CePd₂Ge₂ (I4/mmm, #139), at 8 gigapascals by SevenNet-0 (machine-learned potential) -> mean atomic volume 17.9 Å³ per atom
CaCdZnO3 (P3m1), -1.5% biaxial strain in the (0001) plane by GGA-PBEsol -> mean atomic volume 14.8 Å³ per atom
wurtzite indium(III) antimonide by GGA-PBEsol -> mean atomic volume 34.5 Å³ per atom [observed: InSb (F-43m): volume 34.12 Å³/atom (diffraction)]
cubic RbPbI3 (Pm-3m) by MS2 -> mean atomic volume 49.3 Å³ per atom
marcasite-type RuP2 (Pnnm) by PET-MAD-S 1.6 (machine-learned potential) -> mean atomic volume 14.6 Å³ per atom [observed: volume 14.42 Å³/atom (diffraction)]
rhombohedral sodium indate (R$\bar{3}$m, No. 166), pressure: 5 GPa by GGA-PBE -> mean atomic volume 12.3 Å³ per atom
tetragonal YFe$_{2}$Si$_{2}$ (yttrium iron silicide) (I4/mmm, No. 139) by PET-OMat-S (machine-learned potential) -> mean atomic volume 14.9 Å³ per atom
AgCd2FeO4 (P2/m) by GGA-PBE -> mean atomic volume 13.0 Å³ per atom